Task: estimate the PBEsol result for a sheet of PtPdS4.
Answer: lattice constant a 3.519 Å, lattice constant b 6.093 Å, mean distance to the nearest neighbour 2.370 Å, height between the outermost atoms 2.447 Å, shortest distance from Pt to its first shell of neighbours 2.370 Å and longest distance from Pt to its first shell of neighbours 2.371 Å

Task: estimate the PBEsol result for layered LiCoO2 in R-3m (-1.5% biaxial strain in the (11-20) plane).
Answer: lattice constant c 13.59 Å, density 5.265 g/cm³, mean distance to the nearest neighbour 1.929 Å, shortest distance from Co to its first shell of neighbours 1.893 Å, longest distance from Co to its first shell of neighbours 1.906 Å and strain normal to the (11-20) plane 0.795 %
As measured, unstrained LiCoO2 (R-3m) has a = 2.816, c = 14.016 Å (powder, cathode from discharged cell, before storage, X-ray diffraction). As measured, unstrained LiCoO2 (layered rhombohedral, R-3m) has a density of 5.05 g/cm³.

Q: What does TPSS give for C5 Si3 Ti2 in #156 (+1.6% uniaxial strain along [1-100])?
A: The calculated smallest direct gap is 1.157 eV.

Q: What does PBE+D3 give for As1 Cd1 P1 Sn1 in #160?
A: The density of states within about 0.2 eV of the Fermi level is 0.239 states/eV per atom and the mean Fermi velocity is 3.593 10⁵ m/s.

Q: What does PBEsol give for Ba2 Cd1 Mn1 O4 in #123 (-2.4% biaxial strain in the (001) plane) (remark: doubtful)?
A: The energy relative to the unstrained cell is 13.16 meV/atom.

Q: What does PET-MAD-S 1.6+D3(BJ) (machine-learned potential) give for cadmium chloride in #166?
A: The volume is 24.7 Å³/atom.
Measurements on it find a volume of 24.94 Å³/atom (diffraction).

Task: estimate the PBEsol result for tin nitride in #220.
Answer: shear modulus (Hill average) 40.08 GPa, Young's modulus (Hill average) 102.4 GPa, elastic constant C11 97.84 GPa, elastic constant C12 65.88 GPa and elastic constant C44 72.85 GPa
In the lab, Sn3N4 (γ, spinel, Fd-3m) shows a shear modulus of 64 GPa (nanoindentation).

Task: estimate the BLYP result for C15b MgCu4Sn (+1.5% uniaxial strain along [110]) (remark: doubtful).
Answer: density of states within about 0.2 eV of the Fermi level 0.145 states/eV per atom

Q: What does PBEsol give for Sc2In3Ga3O12 in R3 (on the lattice of Sc2Al3In3O12)?
A: The mean distance to the nearest neighbour is 1.971 Å and the mean distance from the Ga site to its 6 nearest neighbours is 1.994 Å.

Task: estimate the revTPSS result for As1 Mn1 Sb1 V1 in #156 (at 2 GPa).
Answer: net moment 0.93 μB/atom

Q: What does r2SCAN give for TiSi3O8 in P-4m2 (+2% uniaxial strain along [001])?
A: The energy relative to the unstrained cell is 1.687 meV/atom and the uniaxial stress, positive in tension is 1.495 GPa.

Task: estimate the PET-OMAD-S (machine-learned potential) result for strontium diazenide in #139 (on the lattice of CaN2).
Answer: lowest optical phonon at the zone centre (negative if imaginary) 332.7 cm⁻¹

Q: What does LDA give for Al1 Au1 Te2 in #164?
A: The energy of formation is -0.12 eV/atom.

Q: What does r2SCAN give for N5 Nb3 Ta2 in #187 (-0.75% biaxial strain in the (0001) plane)?
A: The energy relative to the unstrained cell is 3.070 meV/atom and the mean in-plane stress, positive in tension is -6.153 GPa.

Q: What does PBE give for Al1 C3 Nb4 in #194?
A: The volume is 13.0 Å³/atom.

Q: What does PBE give for Ga2 O6 Si1 Zn1 in #123 (remark: doubtful: it includes the strain energy of another functional's geometry)?
A: The energy of formation is -0.96 eV/atom.